Simulation summary

formula; symmetry; system; theory; remark; result; experiment
trigonal platinum disulfide; P-3m1; freestanding sheet, 2 layers; PBE+D3(BJ); -; CBM depth below vacuum 4.78 eV; -
B2 ScAg; -; Zr at the Sc position (Zr_Sc), 1 in 16; r²SCAN; -; density of states within about 0.4 eV of the Fermi energy 0.870 states/eV per atom; -
AuGaAl; R-3m; -; GGA-PBE; -; density of states within about 0.2 eV of the Fermi energy 0.279 states/eV per atom; -
CdCuF4; I4/mcm; Cr substituting for Cu, 1 in 4; GGA-PBE; -; substitutional energy -2.40 eV; -
AgCuIn4; I422; neutral Cu vacancy, 24-atom cell; DFT-LDA; -; density of states within about 0.4 eV of the Fermi energy 0.425 states/eV per atom; -
tetragonal Pb4 Se5 Sn1; I4/mmm; (110) facet, 12.1 Å film; vdW-DF-cx; -; E_vac − E_VBM 4.25 eV; -
SiGe2N4; Fd-3m; -; GGA-PBEsol; -; volume 9.4 Å³/atom; -
rhombohedral Al1 Ga1 O3; R3m; freestanding sheet, 2 layers; LDA+SOC; -; theoretical E_g 0.00 eV; Al1 Ga1 O3 (alloy, R-3c): band gap = 6.45 eV (film, XPS energy-loss onset)
tetragonal La1 Mn2 Si2; I4/mmm; (101) facet, 11.3 Å film; GGA-PBE; -; "nearest-neighbor distance averaged over all atoms 2.500 angstrom; film thickness (nucleus to nucleus) 10.18 angstrom; shortest nearest-neighbor distance 2.321 angstrom"; -
monoclinic Cd1 Hg1 S4 Zn2; Cm; -; PET-MAD-S 1.6 (machine-learned potential); -; K_0 64 GPa; -
1T-platinum diselenide; -; freestanding sheet, 1 layer; r2SCAN+SOC; -; E_vac − E_VBM 5.76 eV; -
orthorhombic ordered Mg0.25Zn0.75O; Imm2; (100) facet, 8.6 Å film; rigid-ion Morse (force field); -; specific surface energy 1.15 J m⁻²; -
orthorhombic Al4 Ta1 Ti1; Amm2; (010) facet, 7.9 Å film; GGA-PBEsol; -; density of states within about 0.2 eV of the Fermi energy 0.517 states/eV per atom; -
orthorhombic Mg5 O6 Zn1; Cmmm; (010) facet, 12.7 Å film; HSE; -; theoretical E_g 3.93 eV; -
orthorhombic ordered Ge0.875Si0.125; Amm2; -; HSE06@PBE; -; "theoretical largest E_g near the Fermi energy 0.706 eV; theoretical HOMO-LUMO energy gap ΔE_HL 0.706 eV"; -
tetragonal As1 Cu1 Si1 Zr1; P4/nmm; (100) facet, 9.1 Å film; GGA-PBEsol; -; specific surface energy 1.84 J m⁻²; -
MgSiP2; Pna21; (010) surface, 8.1 Å film; DFT-LDA; doubtful: it includes the strain energy of another functional's geometry; specific surface energy 0.87 J m⁻²; -
rhombohedral Ag1 Cu3 O2; R-3m; -; GGA-PBEsol; doubtful: the cell and its end members may not have kept one structure; excess enthalpy over a mechanical mixture of Pn-3m Cu2O and Pn-3m Ag2O -27.30 meV/atom; -
perovskite rubidium manganese fluoride; Pm-3m; neutral missing Rb atom (v_Rb), 30-atom cell; GGA-PBE; -; "avg. 1NN radial relaxation around the defect (+ outward, − inward) 0.042 angstrom; maximum atomic displacement in the host lattice 0.125 angstrom"; -
tetragonal Ce1 H6 Pr1; P4/mmm; -; GGA-PBE; -; total magnetic moment per atom 0.38 μB per atom; -
trigonal ordered Ga0.5Al0.5Sb; P3m1; Si at the Sb position (Si_Sb) (site 5 of 6), 1 in 18; GGA-PBEsol; -; "theoretical largest E_g near the Fermi energy 0.248 eV; theoretical HOMO-LUMO energy gap ΔE_HL 0.000 eV"; -
monoclinic Ge1 Si3 Ta1 Ti1; C2; (100) facet, 4.2 Å film; AM05; -; work function 4.20 eV; -
trigonal As2 Be2 Mg1; P-3m1; (11-20) facet, 11.3 Å film; HSE06@PBE; -; theoretical min. direct gap 1.460 eV; -
cubic Laves phase ScIr2; -; Lu at the Sc position (Lu_Sc), 1 in 8; r2SCAN+rVV10; doubtful: it includes the strain energy of another functional's geometry; substitutional energy -0.31 eV; -